Computed values

With DFT-r2SCAN, we obtain for O4SeTe [Ima2, no. 46] a magnetic moment per atom of 0.00 μ_B/atom.
Calculations on Bi2F4S [R-3m, no. 166] with r2SCAN+rVV10 yield a volume of 14.9 Å^3/atom.
Calculations on LiBaAl3N4 [P-1] with DFT-r2SCAN yield a magnetic moment per atom of 0.00 μ_B/atom.
With DFT-r2SCAN, we obtain for ordered Zr3Ge0.5Si0.5 [P-4, no. 81] an average formation energy E_f for a vacancy set of 2.43 eV.
Calculations on N5V4(310) surface [I4/m, no. 87] with DFT-r2SCAN yield a work function Φ of 4.26 eV.
With vdW-DF-cx, we obtain for TaSeI [C2/m] an E_f of -0.63 eV per atom.
With r2SCAN+rVV10, we obtain for Ba3As2Se6 [R3c] a shear modulus G of 16 GPa and a tensile modulus of 40 GPa.
Calculations on BeI32In8Sr3 [Cm, no. 8] with DFT-HSE06 yield a theoretical band gap of 2.16 eV.
With DFT-HSE06, we obtain for Gd2SiO5 [P21/c] a theoretical band gap of 6.50 eV. Experimentally, it has a band gap of 5.95 eV (monoclinic, single crystal).
Calculations on Cu11Ge3NiSb [P2_1/m, no. 11] with DFT-HSE06 yield a volume of 13.1 Å^3/atom.
Calculations on Mn13Si2 [P-1] with DFT-r2SCAN yield a volume of 13.1 Å^3/atom.
With DFT-r2SCAN, we obtain for Al3Co3Ni2 [P4/mmm, no. 123] (remark: the magnetic order is undecided) a largest atomic magnetic moment of 2.18 Bohr magnetons, a net magnetization of 0.67 T, a modulus of the electron spin polarization P(E_F) of 48 % and a FM stabilisation energy against the most favourable competing order of 1 meV per magnetic atom.
With r2SCAN+rVV10, we obtain for O2PbPd [Imma, no. 74] a density of 9.61 g/cm^3, an energy above the convex hull of competing phases of -21 meV atom⁻¹ and an E_coh per atom of 4.28 eV per atom.
Calculations on Ag2S3 [Fdd2, no. 43] with DD-r2SCANH with spin-orbit coupling yield a theoretical band gap of 1.88 eV.
With r2SCAN+rVV10, we obtain for K5(CN2)2(NH2) [Pccn, no. 56] an E_f of -0.57 eV per atom.
Calculations on B6C7Ni8Sc5 [I4/mmm, no. 139] with DFT-r2SCAN yield a magnetic moment per atom of 0.00 μ_B/atom.
Calculations on ordered In1.5Ga0.5O3 [Cm, no. 8] with DFT-HSE06 yield a theoretical band gap of 2.84 eV.
Calculations on Ca5O10V2 [P2_1/c, no. 14] with r2SCAN+U yield a bulk modulus of 68 GPa.
Calculations on Nb5Te4 [I4/m] with r2SCAN+rVV10 yield a volume of 21.9 Å^3/atom. As measured, Nb5Te4 (I4/m) has a volume of 21.63 Å³/atom (diffraction).
Calculations on AlB2-type B2Mn with DFT-r2SCAN yield an E_f of -0.34 eV per atom. In the lab, it shows a formation enthalpy of -94.1 kJ/mol, or -0.325 eV/atom (hexagonal, 298.15 K).
Calculations on Al15Cu4Li13MgS25Se7 [P1, no. 1] with DFT-r2SCAN yield a shear modulus G of 25 GPa and a tensile modulus of 66 GPa.
With DFT-r2SCAN, we obtain for BiRuSe [P2_1/c, no. 14] a density of 10.15 g/cm^3, an energy above the convex hull of competing phases of -39 meV atom⁻¹ and an E_coh per atom of 4.00 eV per atom.
Calculations on NbPd3 [P6_3/mmc, no. 194] with DFT-r2SCAN yield a bulk modulus of 214 GPa.
With DFT-r2SCAN, we obtain for Ti4Au5C3 [P-3m1] a shear modulus G of 72 GPa and a tensile modulus of 191 GPa.
Calculations on Bi6WO12 [R-3] with r2SCAN+rVV10 yield an equilibrium crystal shape (ECS) elongation of 1.42, a flatness of the crystal's equilibrium form of 1, a surface area fraction of the dominant form on the equilibrium crystal shape of 33 %, a Wulff-shape surface energy Σγ_hkl A_hkl/ΣA_hkl of 0.53 J/m^2, a formation energy E_f of 5 nm NPs of -1.528 eV per atom and a sphericity (Wulff construction) of 0.92.
With r2SCAN+rVV10, we obtain for CO2 [R-3c] a volume of 13.5 Å^3/atom. Experimentally, CO2 (Pa-3) has a volume of 14.82 Å³/atom (150 K, diffraction).
With DFT-r2SCAN, we obtain for MnGa3Nb11WO36 [P1] a volume of 11.8 Å^3/atom.
With DFT-r2SCAN, we obtain for Al2C3N6(01-12) surface [R-3c, no. 167] a surface energy of 0.54 J/m^2.
With r2SCAN+rVV10, we obtain for HgK2S4Sn [I-42m, no. 121] a shear modulus G of 17 GPa and a tensile modulus of 42 GPa.
With r2SCAN+rVV10, we obtain for CdSiN2 [Pna21] an E_f of -0.79 eV per atom.
With DFT-HSE06, we obtain for CsLa3SnTe3 [P21/m] a theoretical band gap of 0.15 eV.
With DFT-r2SCAN, we obtain for CdO6PbTe [P321, no. 150] an E_f of -1.12 eV per atom.